First-principles data

## Co9Cu5 [P3m1]
r2SCAN results
DOS near EF (about ±0.4 eV): 0.668 states/eV per atom
near-EF spin polarization: -59.06 %
maximum local spin moment: 1.949 μ_B

## CdInAlSe4, freestanding sheet, fixed CdInAlS4 cell
HSE06@PBE results
remark: doubtful
valence band maximum below the vacuum level: 5.04 eV

## TiAgAl2 [P4/mmm], at 6 GPa
PBE results
theoretical Eg: 0.00 eV

## NbAl2 [Fm-3m]
revTPSS results
DOS near EF (about ±0.2 eV): 1.078 states/eV per atom

## ZrTi3Si3Ge [Pm], (001) biaxial strain, ε = -2.4%
LDA (VWN) results
DOS near EF (about ±0.2 eV): 0.332 states/eV per atom

## Au4NBr [P-43m]
r²SCAN+rVV10 results
lowest zone-center optical phonon frequency (negative if imaginary): 29.25 cm^-1

## CuGaSTe [R3m], uniaxial strain ε = +1% along [0001]
PET-MAD-S 1.6 (machine-learned potential) results
remark: without LO-TO splitting
highest phonon wavenumber at q = 0 (without LO–TO splitting): 376 cm^-1

## CSi2N4 [P21/m], uniaxial strain ε = +2% along [010]
PBEsol results
E_strained − E_unstrained: 5.151 meV atom⁻¹
uniaxial normal stress (compression negative): 8.974 GPa

## MgBi [P-6m2], +2% equibiaxial strain in (0001), other strain components zero
PBEsol results
average distance from each atom to its closest neighbor: 3.162 Å
shortest Bi–neighbor distance in the first coordination shell: 3.162 Å
longest Bi–neighbour distance in the first coordination sphere: 3.162 Å

## PtGeSb2Te5 [P3m1], (0001) biaxial strain, ε = -1.5%
rev-vdW-DF2 results
DOS near EF (about ±0.2 eV): 0.559 states/eV per atom
E_strained − E_unstrained: 2.576 meV atom⁻¹
average in-plane normal stress (+ tensile, − compressive): -0.917 GPa

## NiSi2 [Fm-3m], +1% uniaxial strain along [111]
PET-OMAD-S (machine-learned potential) results
E_strained − E_unstrained: 0.436 meV atom⁻¹
uniaxial normal stress (compression negative): 1.206 GPa

## Ni2AuSn [Fm-3m]
PBEsol results
DOS near EF (about ±0.2 eV): 0.563 states/eV per atom
mean Fermi velocity ⟨vF⟩: 6.297 10⁵ m/s

## In2GaAl5N8 [P3m1], +1.6% equibiaxial strain in (0001), other strain components zero
HSE06@PBE results
theoretical Eg: 2.02 eV

## NbWSe3Te [P3m1], uniaxial strain ε = +1% along [1-100]
rev-vdW-DF2 results
cell volume per atom: 22.5 Å^3/atom

## GaAlNP [P3m1], (0001) biaxial strain, ε = -0.8%
PBE results
lattice parameter along the a axis: 3.491 Å
c-axis length: 11.74 Å
volumetric mass density: 3.796 g/cm³
average distance from each atom to its closest neighbor: 2.057 Å
shortest N–neighbor distance in the first coordination shell: 1.909 Å
longest N–neighbour distance in the first coordination sphere: 2.094 Å

## wurtzite boron nitride
RPBE results
remark: without LO-TO splitting
highest phonon wavenumber at q = 0 (without LO–TO splitting): 1115 cm^-1
experiment: BN (hexagonal, AA' stacking, P63/mmc): highest zone-centre phonon 1366 cm⁻¹ (Raman spectroscopy)

## HfTiC2 [Pmmn], +0.75% biaxial strain in the (010) plane
SevenNet-l3i5 (machine-learned potential) results
cell volume per atom: 11.6 Å^3/atom

## Al4HfTiO10 [Amm2]
r2SCAN results
formation energy: -3.42 eV/atom

## WNbAl10 [P312], -2% uniaxial strain along [0001]
r2SCAN results
theoretical Eg: 0.00 eV

## IrNi5Cu2Al8 [Cmmm], (001) biaxial strain, ε = +1%
r2SCAN results
DOS near EF (about ±0.4 eV): 0.350 states/eV per atom
E_strained − E_unstrained: 2.561 meV atom⁻¹
average in-plane normal stress (+ tensile, − compressive): 3.289 GPa

## TaTi3Si4 [Pmmm]
PBE results
remark: doubtful: it includes the strain energy of another functional's geometry
formation energy: -0.45 eV/atom

## Hf3ZrSe8 [P-42m]
PBEsol results
theoretical lowest direct band-gap energy E_dir: 0.331 eV

## bcc gold
LDA results
DOS near EF (about ±0.2 eV): 0.299 states/eV per atom
mean Fermi velocity ⟨vF⟩: 13.53 10⁵ m/s

## AuScSe2 [P3m1]
PBE+D3(BJ) results
theoretical Eg: 0.00 eV

## molybdenum [Fm-3m]
PBE results
remark: doubtful: the cell is unstable against strain in DFT
stiffness matrix element C11: 108.7 GPa
stiffness matrix element C12: 305.9 GPa
stiffness matrix element C44: -17.29 GPa

## LiCuBr2, freestanding sheet, εyy = +1%, other strain components zero, y in-plane and ⊥ shortest lattice vector
PBE results
remark: doubtful: the reference from which the result counts may be unsound
EA: 3.16 eV

## WVSiN [Pmm2]
LDA results
remark: doubtful
cell volume per atom: 11.8 Å^3/atom

## ordered Si0.5Ge0.25Sn0.25 [Pmm2], (001) biaxial strain, ε = +3%
LDA results
E_strained − E_unstrained: 15.29 meV atom⁻¹
average in-plane normal stress (+ tensile, − compressive): 3.410 GPa

## ordered GeS0.5Se0.5, freestanding sheet, biaxially strained in plane by +1%
PBEsol results
average distance from each atom to its closest neighbor: 2.440 Å
geometric thickness (center to center of the outermost atoms): 2.485 Å
shortest Se–neighbor distance in the first coordination shell: 2.513 Å
longest Se–neighbour distance in the first coordination sphere: 2.648 Å

## hcp copper
PBE results
DOS near EF (about ±0.2 eV): 0.324 states/eV per atom
mean Fermi velocity ⟨vF⟩: 9.967 10⁵ m/s

## Sc2Ge2Te5 [P-3m1]
LDA results
hole effective mass mh* harmonically averaged over directions: 0.529 m₀
modulus of rigidity (Hill average): 24.97 GPa
VRH-averaged elastic modulus E: 62.18 GPa
stiffness matrix element C11: 88.87 GPa
stiffness matrix element C12: 22.08 GPa

## mercury sulfide [I4/mmm]
rev-vdW-DF2 results
volumetric mass density: 9.118 g/cm³
average distance from each atom to its closest neighbor: 2.762 Å
lattice parameter along the a axis: 3.906 Å
c-axis length: 5.555 Å
minimum Hg–neighbor distance d_min: 2.762 Å
experiment: HgS (alpha, P3121): density 8.1 g/cm³ (298 K)